First-principles data

According to LDA, zinc-blende gallium nitride (space group F-43m) (+0.8% uniaxial strain along [110]) has an atomic volume of 11.5 Å^3/atom. When unstrained GaN (P63mc) is measured, the volume is 11.52 Å³/atom (diffraction).